Calculations on RbBO₂ [R3̄c] with vdW-DF-cx yield a volume of 16 Å³/atom. When RbBO2 (R-3c) is measured, the volume is 16.12 Å³/atom (293 K, diffraction).

With r²SCAN0, we obtain for honeycomb Li₂IrO₃ a c33 of 195 GPa, a c44 of 52.8 GPa and a c66 of 68.1 GPa.

Calculations on defect chalcopyrite ZnGa₂Se₄ [I4̄] (on the r2SCAN structure) with G₀W₀@r²SCAN, plus r²SCAN's shift by spin-orbit coupling yield a calculated energy band gap of 2.8 eV. Measurements on it find a band gap of 2.2 eV (defect chalcopyrite, 298 K, approximate).

With B3LYP, we obtain for Na₂MoO₄ [Fd3̄m] a clamped-ion dielectric permittivity ε(∞) of 2.70.

With BEEF-vdW, we obtain for A15 Cr3Ga [Pm-3n] a ΔHf of 0.0 eV atom⁻¹. In experiments on it, the formation enthalpy is -47.1 kJ/mol (give or take 0.019, by high-temperature direct synthesis calorimetry).

With B3LYP, we obtain for CsCl-type CsBr [Pm3̄m] a G (polycrystalline average) of 5.66 GPa, an E_iso of 14.6 GPa, an isotropic Poisson ratio ν of 0.289, a c11 of 26.0 GPa, a c12 of 4.3 GPa and a c13 of 4.3 GPa. Experimentally, it has a shear modulus of 8.8 GPa, a Young's modulus of 22 GPa, a Poisson's ratio of 0.263 (CsCl type, single crystal, 286 K, Hill average of single-crystal constants, ultrasonic pulse), a C11 of 30.63 GPa (CsCl type, single crystal, 298 K) and a C12 of 8.07 GPa (CsCl type, single crystal, 298 K, adiabatic).

With DFT (PBE), we obtain for Ba3Er2P4S16 [Pbcn] a volume of 26 Å³/atom. Experiment gives Ba3Er2P4S16 (Pbcn) a volume of 24.56 Å³/atom (293 K, diffraction).

Calculations on Re₂P [Pnma] with r2SCAN meta-GGA yield a ΔHf of -0.3 eV atom⁻¹.

With vdW-DF-cx, we obtain for Th₂S₃ [Pnma] a magnetization M of 0.0 μB per atom.

With PBE+D3, we obtain for Ni₂TiSn [Fm3̄m] a magnetization M of 0.0 μB per atom.

With BEEF-vdW, we obtain for K2Ce(PO4)2 [I41/amd] a ΔHf of -2.6 eV atom⁻¹.

With OFR2, we obtain for rhombohedral TiF₃ a ΔHf of -3.4 eV atom⁻¹. Measurements on it find a formation enthalpy of -343.1 kcal/mol, or -3.72 eV/atom (298 K).

With RPBE, we obtain for rock-salt SrO [Fm-3m] a unit-cell parameter a of 5.257 Å. In experiments on it, a = 5.16 Å (powder, X-ray diffraction).

With PBE0, we obtain for Ag₂MoI₄O₁₄ [C2/c] a unit-cell parameter a of 12.700 Å, a b-axis length of 5.807 Å, a unit-cell edge length c of 17.720 Å and an angle between the a and c axes of 99.04 °.

With HSE06 hybrid DFT, we obtain for PbBi2S4 [Pnma] (remark: it relaxed far from the starting structure) a ΔHf of -0.4 eV atom⁻¹.

Calculations on rock-salt CsH [Fm-3m] with r²SCAN+D3 yield a G (polycrystalline average) of 6.87 GPa, an E_iso of 16.8 GPa, an isotropic Poisson ratio ν of 0.224, a c11 of 26.9 GPa, a c12 of 1.8 GPa and a c13 of 1.8 GPa.